compound  space group  theory  remark  result  lab value
Li2TeS3  P21/c  HSE06  -  calculated direct band gap 1.84 eV; calculated fundamental gap including spin–orbit effects 1.78 eV  band gap 1.95 eV (powder, diffuse reflectance)
RbNaCdO2  C2/c  HSE06  -  calculated direct band gap 2.63 eV  -
sulvanite-type Cu3NbTe4  -  r²SCANh  -  calculated direct band gap 2.09 eV; ρ 6.19 g/cc; signed distance to the hull of all other phases (positive above) -105 meV/atom  -
Al2Se3  Cc  r²SCAN  -  calculated direct band gap 2.59 eV  band gap 3.1 eV (α, monoclinic)
BiCdS2Br  C2/m  HSE06  -  calculated direct band gap 2.61 eV; calculated fundamental gap including spin–orbit effects 2.19 eV  -
Ho3SbO7  Cmcm  HSE06  4f levels left out  calculated direct band gap 5.05 eV; calculated fundamental gap including spin–orbit effects 4.73 eV  -
Li3Sb  Fm-3m  HSE06  -  calculated direct band gap 3.03 eV; calculated fundamental gap including spin–orbit effects 0.98 eV  band gap 1.25 eV (β); Li3Sb (Fm-3m): smallest direct gap 3.1 eV (film, optical)
MgZn3S4  P-43m  HSE06  -  calculated direct band gap 3.51 eV; ρ 3.51 g/cc; signed distance to the hull of all other phases (positive above) 14 meV/atom  Zn0.75Mg0.25S (alloy, P63mc): band gap 3.95 eV (film, 300 K, optical transmission)
LaBiO4  C2/c  HSE06  -  calculated direct band gap 2.73 eV; calculated fundamental gap including spin–orbit effects 2.72 eV; ρ 7.74 g/cc; signed distance to the hull of all other phases (positive above) 36 meV/atom  -
Ag2CdSnTeSe3  Cm  HSE06  -  calculated direct band gap 0.58 eV; calculated fundamental gap including spin–orbit effects 0.50 eV  -
HfWO4  Cmmm  HSE06  -  calculated direct band gap 0.71 eV  -
SrGaGeH  P3m1  HSE06  -  calculated direct band gap 1.38 eV  -
α-Zn2V2O7  -  r²SCAN  -  calculated direct band gap 2.90 eV  -
CuHg2AlTe4  I-4  HSE06  -  calculated direct band gap 1.02 eV  -
MgSb2Te4  R-3m  HSE06  -  calculated direct band gap 0.77 eV; calculated fundamental gap including spin–orbit effects 0.47 eV  -
Bi4B6O15  C2/c  HSE06  -  calculated direct band gap 4.68 eV; calculated fundamental gap including spin–orbit effects 4.03 eV  -
BaAgSeF  P4/nmm  HSE06  -  calculated direct band gap 2.33 eV  -
Ba3Sr3Sb2N2  R-3m  HSE06  -  calculated direct band gap 0.80 eV; calculated fundamental gap including spin–orbit effects 0.76 eV  -
CsAg3Se2  C2/m  HSE06  -  calculated direct band gap 0.99 eV; calculated fundamental gap including spin–orbit effects 0.94 eV; ρ 6.29 g/cc; signed distance to the hull of all other phases (positive above) 25 meV/atom  -
NaCaLuF6  Imm2  HSEsol  -  calculated direct band gap 9.03 eV; ρ 5.09 g/cc; signed distance to the hull of all other phases (positive above) 15 meV/atom  -
BaAlBO4  C2  HSE06  -  calculated direct band gap 5.86 eV  -
LuRuO4  P21/c  HSE06  -  calculated direct band gap 2.22 eV  -
Sr2AgAuO4  C2/m  HSE06  -  calculated direct band gap 3.05 eV; calculated fundamental gap including spin–orbit effects 2.82 eV; ρ 7.21 g/cc; signed distance to the hull of all other phases (positive above) 11 meV/atom  -
CuCrP2Te6  C2  HSE06  -  calculated direct band gap 0.95 eV  -
Ho2NiMnO6 double perovskite  -  r²SCAN+U  4f levels left out  calculated direct band gap 2.36 eV  -
Rb2Nb3Cl9  C2/m  HSE06  -  calculated direct band gap 1.60 eV; calculated fundamental gap including spin–orbit effects 1.57 eV  -
ZnHfO3  R-3c  HSE06  -  calculated direct band gap 5.24 eV; ρ 8.17 g/cc; signed distance to the hull of all other phases (positive above) 80 meV/atom  -
Pb5Hf3Ti2O15  Cm  HSE06  -  calculated direct band gap 3.87 eV; calculated fundamental gap including spin–orbit effects 3.62 eV  -
chalcopyrite MgSiAs2  I-42d  HSE06  -  calculated direct band gap 1.78 eV; calculated fundamental gap including spin–orbit effects 1.73 eV  optical gap 1.83 eV (at an unstated temperature)
CaPbSe2  R-3m  r²SCAN+rVV10  -  calculated direct band gap 1.78 eV  -
SrZnO2  Pnma  HSE06  -  calculated direct band gap 3.85 eV; calculated fundamental gap including spin–orbit effects 3.84 eV  SrZnO2 (Pnma): band gap 3.95 eV (nanostructure, optical absorption edge)
Mg2CdZn2Te5  C2  HSE06  -  calculated direct band gap 2.53 eV  -